First-principles data

1. beta-AgI in P6$_3$mc, at 2 GPa: PBEsol+D3 (remark: without LO-TO splitting) highest Γ-point phonon frequency 159 cm⁻¹ [measured: AgI (P63mc): highest zone-centre phonon = 112 cm⁻¹ (nanostructure, Raman scattering)]
2. SnHgS$_2$ in P$\bar{4}$m2: DFT (r2SCAN) (remark: doubtful: it includes the strain energy of another functional's geometry) E$_{form}$ -0.12 eV/atom
3. Ru$_2$AlSi in P4/mmm, 1 + 1 superlattice: DFT (PBEsol) E$_{form}$ -0.74 eV/atom
4. WTiC2 in P-4m2, on the lattice of WSiC2: SCAN DOS near E$_F$ (about ±0.2 eV) 0.366 states/eV per atom, average Fermi velocity 5.701 10⁵ m/s
5. WMo2Ru in Fm-3m: PET-OMAD-S (machine-learned potential) (remark: without LO-TO splitting) highest Γ-point phonon frequency 183 cm⁻¹
6. KZnAs in P6$_3$/mmc: PET-OMAD-S (machine-learned potential) (remark: without LO-TO splitting) highest Γ-point phonon frequency 242 cm⁻¹
7. Cs$_2$AgBiBr$_6$ double perovskite: PET-OMAD-S (machine-learned potential) modulus of rigidity (Hill average) 9.27 GPa, polycrystalline Young's modulus (Hill) 24.79 GPa, second-order elastic constant C$_{11}$ 43.20 GPa, second-order elastic constant C$_{12}$ 16.34 GPa, second-order elastic constant C$_{44}$ 7.21 GPa, ν$_{VRH}$ 0.337 [measured: Young's modulus = 22.6 GPa, C11 = 44.5 GPa (by inelastic x-ray scattering, on a single crystal), C12 = 19.4 GPa (single crystal, 293 K, Brillouin light scattering), C44 = 8.56 GPa (single crystal, inelastic X-ray scattering)]
8. ordered Hf$_{0.75}$Ti$_{0.25}$N in Pm$\bar{3}$m: LDA (VWN) theoretical electronic band gap 0.00 eV